Task: estimate the DFT-PBE result for titanium orthosilicate (TiSiO4) (C2221, No. 20) (lattice parameters set to GeSiO4 values).
Answer: CBM effective mass 2.74 m₀

Task: estimate the LAK result for Pb2TiSnO6 (P4mm, No. 99).
Answer: CBM effective mass 0.87 m₀

Q: What does DFT-r2SCAN give for CdZnTe2 (P3m1, No. 156) (uniaxial strain ε = -2% along [11-20])?
A: The CBM effective mass is 0.10 m₀.

Q: What does SCAN give for Mg6SnZnSe8 (C2/m, No. 12)?
A: The CBM effective mass is 0.30 m₀.

Q: What does DFT-r2SCAN give for Sc2InAlO6 (R3, No. 146)?
A: The CBM effective mass is 0.49 m₀.

Q: What does DFT-PBE give for quartz-type germanium dioxide (+1.5% equibiaxial strain in (11-20), other strain components zero)?
A: The CBM effective mass is 0.43 m₀.

Q: What does vdW-DF-C09 give for Y2Al5BN8 (P3m1) (at 6 GPa)?
A: The CBM effective mass is 0.38 m₀.

Task: estimate the DFT-PBE result for GaAlN2 (P3m1, No. 156) (+1.5% [0001] uniaxial strain, lateral dimensions fixed).
Answer: CBM effective mass 0.23 m₀

Q: What does DFT-PBEsol give for tetragonal barium peroxide (I4/mmm, No. 139) (uniaxial strain ε = +1.5% along [110])?
A: The CBM effective mass is 0.54 m₀.

Task: estimate the r2SCAN+rVV10 result for PbZnSnSe4 (I-4, No. 82).
Answer: CBM effective mass 0.56 m₀

Q: What does DFT (LDA) give for marcasite iron disulfide (Pnnm, No. 58) (+1.5% biaxial strain parallel to (001))?
A: The CBM effective mass is 1.42 m₀.

Task: estimate the DFT-PBE result for GeSn5N8 (F-43m, No. 216).
Answer: CBM effective mass 0.09 m₀

Q: What does DFT-PBEsol give for Mg3Zn4O7 (Imm2) (+0.75% shear strain between [010] and [100])?
A: The CBM effective mass is 0.25 m₀.

Q: What does DFT-PBEsol give for Ba2TiPbO6 (Fm-3m, No. 225)?
A: The CBM effective mass is 0.37 m₀.

Q: What does mBJ give for tin dioxide (SnO2) (P6222, No. 180)?
A: The CBM effective mass is 0.48 m₀.
When SnO2 (P42/mnm) is measured, the electron mass is 0.3 m_e (density-of-states).

Task: estimate the DFT-PBE result for YNbO4 (Cmmm).
Answer: CBM effective mass 0.90 m₀

Task: estimate the DFT-PBEsol result for HfNbNO3 (P21, No. 4) (-1.5% biaxial strain parallel to (001)).
Answer: CBM effective mass 1.18 m₀

Q: What does optB88-vdW give for GeSi3C3Sn (C2, No. 5) (+4.5% equibiaxial strain in (001), other strain components zero)?
A: The CBM effective mass is 0.23 m₀.

Q: What does rev-vdW-DF2 give for Ge3Si3N8 (Pm) (+0.5% uniaxial strain along [001])?
A: The CBM effective mass is 0.37 m₀.

Q: What does DFT-r2SCAN give for LaZrNO2 (Pmma)?
A: The CBM effective mass is 0.55 m₀.

Task: estimate the DFT-PBE result for HfTiO4 (Pmn21) (remark: doubtful).
Answer: CBM effective mass 1.70 m₀

Q: What does PBEsol+U give for Ba2ZrTiO6 (P4mm, No. 99) (-3.6% equibiaxial strain in (001), other strain components zero) (remark: doubtful)?
A: The CBM effective mass is 0.71 m₀.

Q: What does PBE+U give for Li2VNbO6 (R-3, No. 148)?
A: The CBM effective mass is 0.60 m₀.

Q: What does DFT-PBEsol give for sodium germanate (Na2GeO3) (Cmc21, No. 36) (pressurized to 20 GPa)?
A: The CBM effective mass is 0.39 m₀.

Task: estimate the DFT-PBE result for Mg5MnSe2Te4 (Cm, No. 8).
Answer: CBM effective mass 1.40 m₀

Task: estimate the DFT-PBEsol result for ZB gallium arsenide (pressurized to 3 GPa).
Answer: CBM effective mass 0.04 m₀
Measurements on GaAs (zincblende, F-43m) at ambient pressure find an electron mass of 0.068 m_e.

Q: What does DFT-PBEsol give for HfZrS4 (P-3m1, No. 164) (uniaxial strain ε = -1.5% along [1-100])?
A: The CBM effective mass is 0.52 m₀.

Q: What does DFT-r2SCAN give for ZnTe (P3m1)?
A: The CBM effective mass is 0.11 m₀.
As measured, ZnTe (F-43m) has an electron mass of 0.13 m_e.

Task: estimate the DFT (LDA) result for ZrSiC2 (Cm).
Answer: CBM effective mass 2.37 m₀

Q: What does DFT-PBEsol give for α-NaS (P-62m)?
A: The CBM effective mass is 0.35 m₀.

Task: estimate the DFT-PBE result for an ultrathin sheet of titanium dioxide (TiO2) (remark: doubtful).
Answer: CBM effective mass 2.51 m₀

Task: estimate the rSCAN result for Ti2Si3C5 (R3m, No. 160) (remark: doubtful).
Answer: CBM effective mass 0.76 m₀